When MoI2 in Cmce is calculated with r2SCAN, the a-axis lattice constant is 16.677 Å. Experimentally, it has a = 15.803, b = 12.562, c = 12.562 Å (diffraction, on the paper's own axes).
We ran LAK on Nd$_3$Ni$_{13}$B$_2$ in P6/mmm and found that its a-axis lattice constant is 5.135 Å and its length of lattice vector c is 10.938 Å. Experiment gives it a = 5.005, c = 10.904 Å (diffraction).
When HoPt3 in Pm-3m is calculated with AM05, the E$_f$ is -1.0 eV/atom.
When berndtite (stannic sulfide) in P-3m1 is calculated with r2SCAN+rVV10, the average volume per atom is 23 Å3/atom.
We ran BLYP on CePt in Cmcm and found that its average volume per atom is 26 Å3/atom. In experiments on it, the volume is 23.78 Å³/atom (diffraction).
We ran HSE06 on calcium zinc oxysulfide in P6$_3$mc and found that its a-axis lattice constant is 3.760 Å and its length of lattice vector c is 11.416 Å. In the lab, it shows a = 3.757 Å (hexagonal).
We ran optB88-vdW on sursassite (Mn$_2$Al$_3$Si$_3$O$_{11}$(OH)$_3$) and found that its E$_f$ is -2.5 eV/atom.
We ran BLYP on Y5Sn3 in P63/mcm and found that its magnetization M is 0.0 μ_B/atom.
When rhombohedral lithium metaniobate in R3c is calculated with revPBE (remark: of the electrons alone, at long wavelengths), the index of refraction (n) is 2.26 and the Δn is 0.0872. Experimentally, it has a refractive index of 2.23 and a size of the birefringence of 0.0919 (single crystal, at 600 nm).
We ran r2SCAN+D4 on CuAu-type NbIr and found that its average volume per atom is 16 Å3/atom. Experimentally, NbIr (P4/mmm) has a volume of 15.68 Å³/atom (diffraction).
We ran r2SCANh on siderite (iron(II) carbonate) in R-3c and found that its E$_f$ is -1.6 eV/atom. Experiment gives it a formation enthalpy of -762 kJ/mol, or -1.58 eV/atom (298.15 K, Holland-Powell assessment of calorimetry and phase equilibria).
When rocksalt thorium nitride in Fm-3m is calculated with optB86b-vdW, the a-axis lattice constant is 5.155 Å. Experiment gives it a = 5.155 Å (B1 (NaCl)).
When W$_5$B$_{21}$ in P6$_3$/m is calculated with RPBE, the average volume per atom is 9 Å3/atom.
We ran rVV10 on Pr$_3$Ga$_3$Ge$_2$O$_{10}$S$_3$ in P-62c and found that its a-axis lattice constant is 10.214 Å and its length of lattice vector c is 7.476 Å.
We ran r2SCAN on gamma-copper monobromide (using r2SCAN+D4 cell and atomic positions) and found that its high-frequency dielectric constant is 5.12. Experiment gives CuBr (F-43m) an electronic permittivity of 4.06 (γ, 298 K).
We ran PBE+U on Zn$_2$MoO$_4$(SeO$_3$) in P2$_1$ and found that its E$_f$ is -1.7 eV/atom.
We ran PBE0 on SmPd2Al3 in P6/mmm and found that its a-axis lattice constant is 5.427 Å and its length of lattice vector c is 4.190 Å. When it is measured, a = 5.397, c = 4.199 Å (single crystal, 20 K, single-crystal neutron diffraction).
We ran r2SCAN0 on gadolinium scandium oxide in Pnma (r²SCAN-relaxed geometry) and found that its calculated VBM–CBM gap is 7.4 eV.
We ran PBEsol on Li$_2$MoO$_3$(TeO$_3$) in P2$_1$/c and found that its a-axis lattice constant is 5.339 Å, its cell parameter along the b axis is 13.046 Å, its length of lattice vector c is 8.418 Å and its lattice angle β is 124.97 degrees.
When ZrSiS in P4/nmm is calculated with BLYP, the shear modulus of a randomly oriented polycrystal is 71.7 GPa, the E (polycrystalline average) is 175 GPa, the ν$_{iso}$ is 0.222, the elastic modulus C$_{11}$ is 227 GPa, the elastic modulus C$_{12}$ is 53.4 GPa and the elastic modulus C$_{13}$ is 70.8 GPa.
When benitoite (BaTiSi$_3$O$_9$) is calculated with LAK, the a-axis lattice constant is 6.678 Å and the length of lattice vector c is 9.805 Å. When BaTiSi3O9 (P-6c2) is measured, a = 6.6, c = 9.71 Å (benitoite).
When Cs$_2$Ag$_2$TiS$_4$ in P4$_2$/mcm is calculated with r2SCAN+D4, the calculated lowest direct bandgap is 2.10 eV.
When UN in Fm-3m (on the r2SCAN structure) is calculated with RPA, the E$_f$ is -1.3 eV/atom. Experiment gives it a formation enthalpy of -70 kcal/mol (298 K).
When SrBi$_2$O$_6$ in P-31m is calculated with HSE06, the E$_f$ is -1.3 eV/atom.